Computed values

HfNb₄N₅ [Immm, No. 71] by PBEsol → volume 11 Å³/atom
Ir₂GeSi [Pmn2₁, No. 31], -2% [100] uniaxial strain by r2SCAN → density of states within about 0.2 eV of the Fermi level 0.398 states/eV per atom
VSi₂ [I4/mmm, No. 139] by SCAN → calculated band gap 0.0 eV [experiment: VSi2 (P6222): band gap = 0 eV (a metal, no gap)]
K₂PdC₂ [P3̄m1, No. 164] by r2SCAN (remark: doubtful) → hole mass (harmonic mean over directions) 0.754 m_e
zircon (ZrSiO₄) by PBE0@PBE → calculated smallest direct gap 7.797 eV
MnZnO2 [P3m1], spins alternating (10-10) planes by PBEsol → largest spin moment on one atom 4.133 μB, energy relative to the ferromagnetic start -255.9 meV per Mn atom
CdZnO₂ [R3m, No. 160], ε_biax = -1.5% in the (101̄0) plane by PBE → lowest optical phonon at the zone centre (negative if imaginary) 57.97 cm⁻¹
BiSbSe₂Te [R3m, No. 160], ε_biax = -0.75% in the (0001) plane by r2SCAN+D3(BJ) → calculated smallest direct gap 0.829 eV [experiment: unstrained BiSbSe2Te (alloy, R-3m): band gap = 0.26 eV (5 K, onset of infrared transmittance)]